{"formula": "enargite-type Cu₃PSe₄", "xc": "r2SCAN meta-GGA", "calculated VBM–CBM gap [eV]": 0.36, "experiment": "band gap 1.4 eV (powder, 295 K, diffuse reflectance)"}
{"formula": "Mg₂Zn₂SSe₃", "sg": "P4̄2₁m", "xc": "B3PW91", "calculated VBM–CBM gap [eV]": 3.37}
{"formula": "Ti₃MoCu₂", "sg": "P3̄m1", "case": "lattice fixed to that of Ti₃MoAl₂", "xc": "MS-PBEl", "calculated VBM–CBM gap [eV]": 0.00}
{"formula": "Rb2Ag2HfSe4", "sg": "C222", "xc": "HSE06 hybrid DFT", "calculated VBM–CBM gap [eV]": 2.48}
{"formula": "Cu₃VSe₂Te₂", "sg": "I4̄m2", "xc": "HSE06 hybrid DFT", "calculated VBM–CBM gap [eV]": 1.33}
{"formula": "C₆H₇N₃O₃", "sg": "P2₁/c", "case": "+1.6% biaxial strain parallel to (001)", "xc": "HSE06+D3(BJ)", "calculated VBM–CBM gap [eV]": 4.20}
{"formula": "CuS₂C₂O₆H₆", "sg": "P1̄", "xc": "PBEsol+SOC", "calculated VBM–CBM gap [eV]": 0.47}
{"formula": "Mg₂AlSi₂", "sg": "Immm", "case": "+1.6% uniaxial deformation along [010], cell otherwise fixed", "xc": "N12-SX", "calculated VBM–CBM gap [eV]": 0.00}
{"formula": "Cd₅ZnSSe₅", "sg": "P3m1", "case": "-1% biaxial strain parallel to (0001)", "xc": "PBE0-1/3", "calculated VBM–CBM gap [eV]": 2.77}
{"formula": "HgGeS", "sg": "C2/m", "case": "lattice fixed to that of HgGeSe", "xc": "TM", "calculated VBM–CBM gap [eV]": 0.31}
{"formula": "C₄Cl₆Ge₂O₄Ru", "sg": "P2₁/c", "case": "at 2 GPa", "xc": "HSEsol", "calculated VBM–CBM gap [eV]": 4.29}
{"formula": "P2TeSeS", "sg": "C2/m", "xc": "DFT-LDA", "calculated VBM–CBM gap [eV]": 0.45}
{"formula": "MgPb₂Zn₃Te₆", "sg": "Pmm2", "case": "lattice fixed to that of MgCd₂Zn₃Te₆", "xc": "HSE06 hybrid DFT", "calculated VBM–CBM gap [eV]": 1.32}
{"formula": "Ga₂PSb", "sg": "P3m1", "case": "P3m1-ordered, unlike-pair fraction 50%", "xc": "HSE06 hybrid DFT", "calculated VBM–CBM gap [eV]": 0.00}
{"formula": "Ta3W3Mo2", "sg": "Immm", "case": "+1.2% uniaxial strain along [001]", "xc": "HSE06 hybrid DFT", "calculated VBM–CBM gap [eV]": 0.00}
{"formula": "Sc₂Ga₄AlInO₁₂", "sg": "C2", "case": "-2% axial strain in the [100] direction", "xc": "r2SCAN meta-GGA", "calculated VBM–CBM gap [eV]": 3.34}